- PrCoSi (space group P4/nmm, #129): HSE06 computed bandgap energy 0.0 eV
- NaLuAs2O6 (space group R3, #146): HSE06 computed bandgap energy 2.2 eV
- InAl5N4As2 (space group R3): vdW-DF3-opt2 computed bandgap energy 0.6 eV
- NiMoO3 (space group R-3, #148): PBEsol+DMFT computed bandgap energy 0.0 eV
- RbCa2Cl5 (space group Immm, #71), under 4.5 GPa pressure: HSE06 computed bandgap energy 6.0 eV
- InGa2AlAs4 (space group P3m1, #156): r²SCAN computed bandgap energy 0.7 eV
- AlIn3P3Sb (space group Pm, #6), -1.2% [100] uniaxial strain: r²SCAN computed bandgap energy 0.7 eV
- AgCu3Ga2 (space group P3m1, #156), cell parameters taken from AgCu3Al2: HSE06 computed bandgap energy 0.0 eV
- V (space group Fddd, #70): HSE06 computed bandgap energy 0.0 eV; vs experiment: V (Im-3m): band gap = 0 eV (a metal, no gap)
- Ti4RuPd (space group P4/mmm), -3% biaxial strain in the (001) plane, other dimensions held: HSE06 computed bandgap energy 0.0 eV
- PtPdSe4 (space group C2/m), -0.75% biaxial strain in the (100) plane: r2SCAN+D3(BJ) computed bandgap energy 0.0 eV
- HfAgNiAl (space group P63mc, #186): WC computed bandgap energy 0.0 eV